W2SrBaO8 (space group I-4m2, no. 119); HSE06; length of lattice vector a: 7.889 angstrom; unit cell dimension c: 7.041 angstrom
Pt2CuAl (space group P4/mmm), Ge substituting for Cu, 1 in 8; r²SCAN; length of lattice vector a: 3.963 angstrom; unit cell dimension c: 3.533 angstrom; mean dopant-site bond length (CN = 12): 2.725 angstrom; ΔV_atom/V_atom: 0.893 %
Rb2NaMnF6 (space group I4/mmm), Zn substituting for Mn, 1 in 4; r²SCAN; length of lattice vector a: 5.924 angstrom; unit cell dimension c: 8.533 angstrom; mean dopant-site bond length (CN = 4): 2.020 angstrom; ΔV_atom/V_atom: -0.274 %
Au4InBiSb2 (space group I4/mmm), As substituting for Bi, 1 in 4; r²SCAN; length of lattice vector a: 5.716 angstrom; unit cell dimension c: 11.39 angstrom; mean dopant-site bond length (CN = 6): 2.726 angstrom; ΔV_atom/V_atom: -1.712 %
Fe3Ge (space group Fm-3m, no. 225), Ge-site Co, 1 in 8; r²SCAN; length of lattice vector a: 5.755 angstrom; mean dopant-site bond length (CN = 8): 2.428 angstrom; ΔV_atom/V_atom: 0.135 %
Ni4Mg3P4 (space group C2/m, no. 12); r²SCAN; length of lattice vector a: 7.339 angstrom; cell parameter along the b axis: 12.21 angstrom; unit cell dimension c: 3.759 angstrom
MoInO4F (space group C2/m, no. 12), O-site P (site 3 of 3), 1 in 16; HSE06; length of lattice vector a: 9.251 angstrom; cell parameter along the b axis: 7.142 angstrom; unit cell dimension c: 9.000 angstrom; average nearest-neighbor distance at the doped site: 2.344 angstrom; ΔV_atom/V_atom: 2.727 %
Sc4Ir2Pt (space group R-3m); r²SCAN; length of lattice vector a: 4.544 angstrom; unit cell dimension c: 22.18 angstrom; ρ: 9.537 g cm⁻³; average distance from each atom to its closest neighbor: 2.746 angstrom; smallest interatomic separation: 2.731 angstrom
GaIn6YN8 (space group P-42m, no. 111); r²SCAN; length of lattice vector a: 4.968 angstrom; unit cell dimension c: 9.923 angstrom
Al2Ti8CN5 (space group P-3m1, no. 164), Al-site Ga, 16.7% Ga; r²SCAN; length of lattice vector a: 2.992 angstrom; unit cell dimension c: 23.38 angstrom; mean dopant-site bond length (CN = 12): 2.897 angstrom; ΔV_atom/V_atom: -0.152 %
MgSc2Hf (space group P4/mmm); r²SCAN; length of lattice vector a: 3.247 angstrom; unit cell dimension c: 8.886 angstrom
Nb3Te4 (space group P63/m, no. 176), Nb-site Mg, 1 in 18; r²SCAN; length of lattice vector a: 10.84 angstrom; unit cell dimension c: 3.709 angstrom; mean dopant-site bond length (CN = 8): 3.017 angstrom; ΔV_atom/V_atom: 1.487 %
Na5HCl4 (space group I4/mmm, no. 139); r²SCAN; length of lattice vector a: 3.917 angstrom; unit cell dimension c: 27.35 angstrom
D022 NbAl3 (space group I4/mmm), La substituting for Nb, 1 in 9; r²SCAN; length of lattice vector a: 3.878 angstrom; unit cell dimension c: 8.710 angstrom; mean dopant-site bond length (CN = 12): 2.949 angstrom; ΔV_atom/V_atom: 3.853 %
Ti3Se4 (space group P63/m), Rh substituting for Ti, 1 in 12; r²SCAN; length of lattice vector a: 9.872 angstrom; unit cell dimension c: 3.599 angstrom; mean dopant-site bond length (CN = 6): 2.632 angstrom; ΔV_atom/V_atom: -0.114 %
AlGa6As5Sb2 (space group P1, no. 1); r²SCAN; length of lattice vector a: 4.105 angstrom; cell parameter along the b axis: 4.107 angstrom; unit cell dimension c: 23.64 angstrom
Sn5Ge3Si4 (space group P3m1, no. 156); r²SCAN; length of lattice vector a: 4.204 angstrom; unit cell dimension c: 20.96 angstrom
γ-indium monoselenide, Se-site Pt (site 2 of 2), 1 in 14; r2SCAN+D3(BJ); length of lattice vector a: 4.004 angstrom; unit cell dimension c: 24.66 angstrom; mean dopant-site bond length (CN = 3): 2.619 angstrom; ΔV_atom/V_atom: -3.763 %
MoO3-II (space group P21/m), Zr substituting for Mo, 1 in 8; r2SCAN+rVV10; length of lattice vector a: 3.895 angstrom; cell parameter along the b axis: 3.716 angstrom; unit cell dimension c: 7.071 angstrom; mean dopant-site bond length (CN = 4): 2.037 angstrom; ΔV_atom/V_atom: 0.813 %
pentaniobium trisilicide (space group Fmmm, no. 69), Nb-site Mg (11-fold site), 1 in 20; r²SCAN; length of lattice vector a: 9.305 angstrom; cell parameter along the b axis: 9.333 angstrom; unit cell dimension c: 11.91 angstrom; mean dopant-site bond length (CN = 11): 2.911 angstrom; ΔV_atom/V_atom: 0.427 %
In2Sc2YN5 (space group R3m, no. 160); r²SCAN; length of lattice vector a: 3.300 angstrom; unit cell dimension c: 39.99 angstrom
TlGeVCl6 (space group P312, no. 149), Tl-site Cd, 16.7% Cd; PBEsol; length of lattice vector a: 6.561 angstrom; unit cell dimension c: 6.385 angstrom; mean dopant-site bond length (CN = 6): 2.741 angstrom; ΔV_atom/V_atom: -4.563 %
Al9Mn2Ba (space group P6/mmm, no. 191), Al-site Sn (2-fold site), 3.7% Sn; PBEsol; length of lattice vector a: 8.116 angstrom; unit cell dimension c: 3.875 angstrom; mean dopant-site bond length (CN = 2): 2.416 angstrom; ΔV_atom/V_atom: 1.176 %
Ti4Pb2O9F2 (space group C2/m, no. 12); r²SCAN; length of lattice vector a: 14.77 angstrom; cell parameter along the b axis: 3.818 angstrom; unit cell dimension c: 10.27 angstrom; vs experiment: a = 14.63, b = 3.83 Å (powder, synchrotron X-ray Rietveld refinement, on the paper's own axes)
LaH2I (space group P-3m1, no. 164), La-site Y, 5.56% Y; HSE06+D3; length of lattice vector a: 4.072 angstrom; unit cell dimension c: 11.47 angstrom; mean dopant-site bond length (CN = 7): 2.360 angstrom; ΔV_atom/V_atom: -1.065 %
Ta2W4Mo (space group R-3m), Mn substituting for W (next to 3 Mo, 4 Ta and 7 W), 1 in 16; r²SCAN; length of lattice vector a: 4.495 angstrom; unit cell dimension c: 19.44 angstrom; mean dopant-site bond length (CN = 14): 2.920 angstrom; ΔV_atom/V_atom: -0.984 %
Zn5Cd2S5Te2 (space group R3m, no. 160), S-site N (site 1 of 5), 1 in 15; r²SCAN; length of lattice vector a: 4.005 angstrom; unit cell dimension c: 69.97 angstrom; mean dopant-site bond length (CN = 4): 1.983 angstrom; ΔV_atom/V_atom: -2.368 %
CuBa2O3 (space group Immm, no. 71), O-site P (next to 1 Cu), 1 in 15; r²SCAN; length of lattice vector a: 3.866 angstrom; cell parameter along the b axis: 4.232 angstrom; unit cell dimension c: 13.12 angstrom; average nearest-neighbor distance at the doped site: 2.182 angstrom; ΔV_atom/V_atom: 5.138 %
scheelite-type strontium chromate; HSE06; length of lattice vector a: 5.195 angstrom; unit cell dimension c: 12.39 angstrom; ρ: 4.043 g cm⁻³; average distance from each atom to its closest neighbor: 1.795 angstrom; smallest interatomic separation: 1.628 angstrom; vs experiment: SrCrO4 (monoclinic, P21/c): density 3.895 g/cm³ (288 K)
Pd3Ca2Sb2 (space group C2/m, no. 12); r²SCAN; length of lattice vector a: 10.89 angstrom; cell parameter along the b axis: 4.348 angstrom; unit cell dimension c: 6.979 angstrom
Al4CuPd2 (space group P4/mmm, no. 123), Al-site Sn, 1 in 16; r²SCAN; length of lattice vector a: 4.235 angstrom; unit cell dimension c: 6.003 angstrom; mean dopant-site bond length (CN = 12): 2.875 angstrom; ΔV_atom/V_atom: 1.837 %
SmFeO3 (space group Pnma); PBEsol; length of lattice vector a: 5.328 angstrom; cell parameter along the b axis: 7.544 angstrom; unit cell dimension c: 5.331 angstrom; ρ: 7.880 g cm⁻³; average distance from each atom to its closest neighbor: 2.008 angstrom; smallest interatomic separation: 1.910 angstrom; vs experiment: a = 5.599 Å (301 K, synchrotron powder XRD, on the paper's own axes), density 7.257 g/cm³ (perovskite, from unit-cell volume)